Simulation summary

crystal  symmetry  case  theory  remark  result  measured
tistarite (titanium(III) oxide)  -  -  PBEsol  -  V/N 10 Å^3/atom  volume = 10.53 Å³/atom (diffraction)
La3Cu4Al4  I-42m, no. 121  Co_Cu, on 1 of 12 sublattice sites  r2SCAN  -  substitutional energy 0.6 eV  -
Sr4In2Au6Sn7Ge  I-42m  -  PBEsol  doubtful: the cell and its end members may not have kept one structure  ΔH_mix relative to Sr2InAu3Sn4 (P-4m2) and Sr2InAu3Ge4 (P-4m2) 8.973 meV/atom  -
2H-tin disulfide  P-3m1, no. 164  vanadium incorporated on the tin sublattice, on 1 of 9 sublattice sites  MACE-MPA-0+D3(BJ) (machine-learned potential)  -  substitutional energy -0.6 eV  -
PtCu4Ga (10-10) surface  P-3m1, no. 164  7.2 Å thick film  SG4  doubtful: it includes the strain energy of another functional's geometry  surface energy σ 1.3 J m-2  -
Fe4Pt3Pd2 (0 0 1) surface  C2/m, no. 12  15.3 Å thick film  r2SCAN  -  average nearest-neighbor distance 2.548 angstrom; slab thickness between the outermost nuclei 14.05 angstrom; minimum distance between any two atoms 2.437 angstrom  -
HfZr7N8  C2/m, no. 12  F_N (site 4 of 4), on 1 of 24 sublattice sites  HSE06  -  D(E) averaged from about 0.4 eV below to about 0.4 eV above E_F 0.285 states/eV per atom  -
Pb3SnSe4  I4/mmm, no. 139  neutral V_Se (next to 5 Pb and 1 Sn), 32 atoms per supercell, pure elements as reference  PBEsol  doubtful: it includes the strain energy of another functional's geometry  ΔE_f 2.4 eV  -
Sr2CaI6  C2/m, no. 12  -  PET-MAD-S 1.6+D3(BJ) (machine-learned potential)  without LO-TO splitting  top zone-centre optical mode 188 cm^-1  -
Ta5W4Cu (1 1 0) surface  P4/mmm, no. 123  6.8 Å thick film  PBEsol  -  D(E) averaged from about 0.2 eV below to about 0.2 eV above E_F 0.992 states/eV per atom  -
SnGe3Se3Te (0 1 0) surface  Cm, no. 8  10.1 Å thick film  rSCAN  -  EA 4.1 eV  -
Hf3Co4Ge4  C2/m  Ti substituting for Hf (6-fold site), 1 in 9  HSE06  -  substitutional energy 0.5 eV  -
EuNiSi2 (0 0 1) surface  Cmcm, no. 63  4.0 Å thick film  PBEsol  not the ground state  magnetization M 1.8 μB/atom  -
La2CuIn7  P4mm, no. 99  Pd_Cu, on 1 of 4 sublattice sites  r2SCAN  -  D(E) averaged from about 0.4 eV below to about 0.4 eV above E_F 0.374 states/eV per atom  -
Ag2CdGeTe4  I-4  -  r2SCAN  -  formation energy from the elements -0.2 eV/atom  -
Ti3W4  Fmm2, no. 42  -  EAM (force field)  -  lowest optical phonon frequency at Γ (imaginary shown as negative) 25.02 cm^-1  -
ScNi5Al4  P4/mmm, no. 123  Cu_Ni (14-fold site), on 1 of 20 sublattice sites  HSE06  -  substitutional energy 0.9 eV  -
Cu2NiO3 (0 1 0) surface  Pmmn, no. 59  14.0 Å thick film  r2SCAN  not the ground state; doubtful  vacuum work function 4.8 eV  -
Mg8ScPt6  R-3  -  PBEsol  -  D(E) averaged from about 0.4 eV below to about 0.4 eV above E_F 0.389 states/eV per atom; G_Hill 40.12 GPa; Young's modulus (Voigt–Reuss–Hill average) 105.6 GPa; second-order elastic constant C11 147.8 GPa; second-order elastic constant C12 73.08 GPa; second-order elastic constant C13 62.54 GPa  -
SrPd2Si2  -  film with its surfaces parallel to the (100) planes, roughly 8 Å in thickness, outermost Pd sites occupied by Cu  vdW-DF-cx  -  calculated band-gap energy 0.0 eV  -
BaLa3 (10-10) surface  R-3m, no. 166  10.8 Å thick film  HSE06  -  vacuum work function 2.6 eV  -
NbNiAs  Pnma, no. 62  -  r2SCAN+rVV10  -  V/N 14 Å^3/atom  -
CdFe2O4  I41/amd  neutral Fe vacancy, 28-atom cell  r2SCAN  -  total magnetic moment per cell 2 μB; largest local magnetic moment (spin contribution) 4.023 μB  -
Y8Sn5Bi  I-4, no. 82  neutral V_Sn (site 2 of 2), 28 atoms per supercell, pure elements as reference  PBEsol  -  ΔE_f 3.3 eV  -